First-principles data

Formula  Space group  Functional  Result  lab value
Ta5NbC3  No. 157  hybrid DFT (HSE06)  density of states within about 0.2 eV of the Fermi level 0.213 states/eV per atom  -
B2 TiRu  No. 221  DFT (r2SCAN)  bulk modulus 230 GPa  -
LiTaO3  Fd-3m  LAK  volume 14.0 Å³/atom  LiTaO3 (R3c): volume = 10.56 Å³/atom (diffraction)
InGa5Al2As8  No. 5  DFT (LDA)  theoretical band gap 0.43 eV  -